Computed values

Within PET-OMat-S (machine-learned potential), intermetallic V₂Co₃Cu₃ in C2/m, no. 12 is found to have a shear modulus (Hill average) of 77.92 GPa, a Young's modulus (Hill average) of 204.9 GPa, a Poisson's ratio (Hill average) of 0.315, a longitudinal speed of sound in a polycrystal of 5.844 km/s, a transverse speed of sound in a polycrystal of 3.037 km/s and an elastic Debye temperature of 447.9 K. GeSiC in Imm2 was studied in GFN1-xTB (tight binding), where its volume equals 15.4 Å³/atom. Within DFT (PBEsol), Ta3Zr2C3Si2 in R3m (on the lattice of Ta3Ti2C3Si2) is found to have a mean distance to the nearest neighbour of 2.259 Å and a mean distance from the Zr site to its 3 nearest neighbours of 2.207 Å. stishovite (SiO2) in P42/mnm was studied in DFT (PBE), where its lattice constant a equals 4.228 Å, its lattice constant c equals 2.689 Å, its density equals 4.152 g/cm³ and its mean distance to the nearest neighbour equals 1.772 Å. Experimentally, SiO2 (P42/mnm) has a = 4.178 Å (stishovite, 296 K, X-ray diffraction) and a density of 4.29 g/cm³ (stishovite, from X-ray cell). beta′-NbRu was studied in DFT (PBE) (remark: doubtful: it includes the strain energy of another functional's geometry), where its formation energy equals -0.19 eV/atom. Within DFT (PBEsol), Ge₇Ni₇PtSi in Cm, no. 8 (-1.6% (001) biaxial strain) is found to have a lattice constant a of 11.35 Å, a lattice constant b of 6.798 Å, a lattice constant c of 5.459 Å, a density of 9.011 g/cm³, a mean distance to the nearest neighbour of 2.326 Å and a shortest distance from Ge to its first shell of neighbours of 2.310 Å. Within DFT (LDA), VSnSe₄ (vanadium tin selenide) in P3̄m1, no. 164 (remark: doubtful: it includes the strain energy of another functional's geometry) is found to have a formation energy of -0.42 eV/atom. Within SevenNet-0 (machine-learned potential), zinc-blende GeSi (-0.75% (001) biaxial strain) is found to have a volume of 21.8 Å³/atom. Within rev-vdW-DF2, MoSeTe in Pm, no. 6 (under uniaxial strain of +0.5% in the [001] direction) is found to have a theoretical band gap of 0.75 eV. intermetallic FePt₂Au in P4/mmm, no. 123 was studied in EAM (force field) (remark: not the ground state), where its elastic constant C44 equals 88.27 GPa, its Poisson's ratio (Hill average) equals 0.378, its longitudinal speed of sound in a polycrystal equals 4.227 km/s, its transverse speed of sound in a polycrystal equals 1.873 km/s and its elastic Debye temperature equals 258.9 K. wurtzite AlSb was studied in DFT (LDA), where its formation energy equals -0.15 eV/atom. When AlSb (cubic, F-43m) is measured, the formation enthalpy is -50.2 kJ/mol (298 K). Within PET-OMAD-S (machine-learned potential), intermetallic WCu in P4/mmm, no. 123 (-1% (001) biaxial strain) (remark: without LO-TO splitting) is found to have a highest zone-center phonon frequency of 234 cm-1. EuMnCoAs₂ (europium manganese cobalt arsenide) in I4̄m2, no. 119 (under uniaxial strain of +2.4% in the [110] direction) was studied in DFT (PBEsol), where its mean transverse strain equals -0.815 %. ZrTaC₂ (zirconium tantalum carbide) in Fd3̄m, no. 227 was studied in DFT (PBE), where its density of states within about 0.4 eV of the Fermi level equals 0.280 states/eV per atom and its energy relative to the R-3m order equals -0.188 meV/atom. Within DFT (PBEsol), ZnS (zinc sulfide) in P6₃/mmc, no. 194 is found to have a volume of 16.0 Å³/atom. Experimentally, ZnS (8-layer polytype, P63mc) has a volume of 19.71 Å³/atom (diffraction). AsIInTl in Fmmm, no. 69 was studied in PET-OMat-S (machine-learned potential) (remark: without LO-TO splitting), where its highest zone-center phonon frequency equals 203 cm-1. Within DFT (r2SCAN), β-HPd (+0.8% (001) biaxial strain) is found to have a density of 10.28 g/cm³, a mean distance to the nearest neighbour of 2.026 Å, a shortest distance from Pd to its first shell of neighbours of 2.026 Å, a longest distance from Pd to its first shell of neighbours of 2.070 Å and a strain normal to the (001) plane of -1.309 %. AsGa₃NP in Cm, no. 8 was studied in MACE-MPA-0 (machine-learned potential), where its bulk modulus equals 73 GPa. A 2D sheet of TiSe₂ (titanium selenide) (lattice fixed to that of TiS₂) was studied in DFT (PBEsol), where its work function equals 5.58 eV. MgNi2B2O6 in Pnnm was studied in PBE+U, where its formation energy equals -2.33 eV/atom. In₂GaAlO₆ (indium gallium aluminum oxide) in P6̄m2, no. 187 (+1% equibiaxial strain in (0001), other strain components zero) was studied in DFT (PBE), where its energy relative to the unstrained cell equals 2.545 meV/atom and its mean in-plane stress, positive in tension equals 3.826 GPa. Within PET-MAD-S 1.6+D3(BJ) (machine-learned potential), GaYSb2 in P3m1 is found to have a volume of 34.7 Å³/atom. Within PET-OMat-S+D3(BJ) (machine-learned potential), Sb₃ScSeTe₅ in Pm, no. 6 is found to have a volume of 30.3 Å³/atom. Within PBE+D3(BJ), AsILuRb in R3m, no. 160 is found to have a formation energy of -1.35 eV/atom.